DFT results

When BaCdAl2Si (space group Imm2) is calculated with SCAN, the calculated band gap is 0.00 eV. We ran DFT-PBEsol on Li3PSe4 (space group Pmn2_1) (under 3 GPa) and found that its V/N is 20.6 A^3/atom. We ran DFT-PBEsol on VFeSb (space group P63/mmc) (+3% uniaxial strain along [1-100]) (remark: doubtful) and found that its largest local spin magnetic moment μ_spin is 0.000 μB. When potassium barium tin iodide (K2BaSnI6) (space group R3) is calculated with DD-r2SCANH, the calculated min. direct gap is 4.590 eV. We ran DFT (LDA) on ZrRhPdAl (space group F-43m) and found that its calculated band gap is 0.00 eV. When barium magnesium carbide (BaMgC4) (space group Cmmm) is calculated with DFT-r2SCAN, the lowest zone-center optical phonon frequency (negative if imaginary) is -239.1 cm-1, the mean electronic dielectric constant ε∞ is 3.356 and the orientationally averaged refractive index in the long-wavelength limit is 1.832. We ran DFT-HSE06 on sodium sulfide (Na2S) (space group P4_2/mnm) and found that its V/N is 27.4 A^3/atom. In experiments on Na2S (Fm-3m), the volume is 23.39 Å³/atom (diffraction). We ran SevenNet-0 (machine-learned potential) on calcium lutetium aluminum oxide (CaLu2AlO) (space group P4/mmm) and found that its elastic stiffness constant C44 is 35.87 GPa, its Voigt-Reuss-Hill Poisson ratio ν_VRH is 0.288, its longitudinal sound speed in the polycrystalline material is 4.479 km/s, its polycrystalline transverse sound velocity is 2.445 km/s and its Debye temperature from elastic constants is 298.8 K. When ZnSc2ZrN4 (space group I-4) is calculated with DFT-PBEsol, the elastic stiffness constant C13 is 129.6 GPa, the elastic stiffness constant C33 is 174.1 GPa, the elastic stiffness constant C44 is 66.13 GPa, the Voigt-Reuss-Hill Poisson ratio ν_VRH is 0.364, the longitudinal sound speed in the polycrystalline material is 6.730 km/s and the polycrystalline transverse sound velocity is 3.115 km/s. When stannite-type Cu2HgSnTe4 (under biaxial strain of +2.25% in the (001) plane, other dimensions fixed) is calculated with r2SCAN+D3(BJ)-ATM, the E(ε) − E(0) is 9.702 meV atom⁻¹ and the average in-plane stress (σxx + σyy)/2 (tensile > 0) is 2.202 GPa. When NiPdAgIn (space group Pmmm) is calculated with DFT-r2SCAN, the heat of formation is -0.17 eV atom⁻¹. We ran DFT-HSE06 on LiAgGa2Te4 (space group I-4) (+3.6% uniaxial strain along [110]) and found that its calculated min. direct gap is 1.847 eV, its E(ε) − E(0) is 4.760 meV atom⁻¹ and its longitudinal stress in uniaxial tension (+) or compression (−) is 1.369 GPa. When TiMo2S5Se (space group P3m1) is calculated with vdW-DF2, the V/N is 20.9 A^3/atom. We ran PET-OMAD-S (machine-learned potential) on BaB2C2 (space group I4/mcm) (remark: without LO-TO splitting) and found that its ω_max(Γ) is 1263 cm-1. When gallium iodide (GaI) (space group C2/m) is calculated with DFT (LDA), the lowest zone-center optical phonon frequency (negative if imaginary) is -31.59 cm-1. We ran DFT-r2SCAN on Sr2ZnCd3Pb2Si2 (space group C2) (remark: without LO-TO splitting) and found that its ω_max(Γ) is 250 cm-1. We ran SCAN+rVV10 on Al8AsN7 (space group F-43m) and found that its excess enthalpy over a mechanical mixture of F-43m AlAs and F-43m AlN is 271.3 meV atom⁻¹. When orthorhombic InVO4 is calculated with BLYP (remark: without LO-TO splitting), the ω_max(Γ) is 893 cm-1. In experiments on it, the highest zone-centre phonon is 918 cm⁻¹ (Raman). When InAl3AsSb3 (space group R3m) is calculated with PET-OMat-S (machine-learned potential) (remark: without LO-TO splitting), the ω_max(Γ) is 319 cm-1. We ran PET-OMat-S (machine-learned potential) on Hg5S2Se3 (space group I-4m2) and found that its heat of formation is -0.16 eV atom⁻¹. When BiInS3 (space group P21/m) is calculated with DFT-r2SCAN, the lowest zone-center optical phonon frequency (negative if imaginary) is 40.60 cm-1, the mean electronic dielectric constant ε∞ is 8.612 and the orientationally averaged refractive index in the long-wavelength limit is 2.935. When magnesium telluride (MgTe) (space group P4_2/mnm) is calculated with optB88-vdW, the calculated band gap is 2.08 eV. Measurements on MgTe (phase not stated) find a band gap of 3.6 eV. We ran DFT-HSE06 on RhGaS (space group Pmn21) (-1% uniaxial strain along [010]) and found that its V/N is 16.0 A^3/atom. When wurtzite ZnS (under biaxial strain of -1% in the (10-10) plane) is calculated with v2-sregTM, the calculated min. direct gap is 2.499 eV. Experiment gives unstrained ZnS (2H, P63mc) a band gap of 3.91 eV (2 K, gap at Gamma). We ran DFT-HSE06 on SrCaAg2 intermetallic (space group Amm2) and found that its density of states N(E) averaged over approximately EF ± 0.2 eV is 0.513 states/eV per atom and its mean magnitude of the group velocity on the Fermi surface is 5.529 10⁵ m/s. When lithium oxide (Li2O) (space group P4_2/mnm) (under biaxial strain of +1% in the (001) plane) is calculated with HSEsol, the calculated band gap is 4.92 eV. As measured, unstrained Li2O (Fm-3m) has an optical gap of 6.6 eV (optical absorption). When NaIF2 (space group P6_3/mmc) is calculated with vdW-DF3-opt1, the V/N is 20.3 A^3/atom. When ZrPtAl intermetallic (space group P-62m) is calculated with PBEsol+SOC (remark: doubtful: it includes the strain energy of another functional's geometry), the heat of formation is -1.05 eV atom⁻¹. When Hf3PtSe6Te2 (space group P2/m) is calculated with rVV10 (remark: without LO-TO splitting), the ω_max(Γ) is 210 cm-1. We ran DFT-PBEsol on MgCuZn2 intermetallic (space group P4/mmm) and found that its density of states N(E) averaged over approximately EF ± 0.2 eV is 0.246 states/eV per atom, its mean magnitude of the group velocity on the Fermi surface is 10.95 10⁵ m/s, its Hill shear modulus is 33.81 GPa, its Young's modulus E in the Hill approximation is 88.97 GPa, its elastic stiffness constant C11 is 105.5 GPa and its elastic stiffness constant C12 is 78.04 GPa. When ZrWSe2Te2 (space group P2/m) is calculated with r2SCAN+rVV10, the density of states N(E) averaged over approximately EF ± 0.2 eV is 0.538 states/eV per atom. When lanthanum yttrium carbide (LaYC4) (space group Cmmm) is calculated with WC, the density of states N(E) averaged over approximately EF ± 0.2 eV is 0.294 states/eV per atom.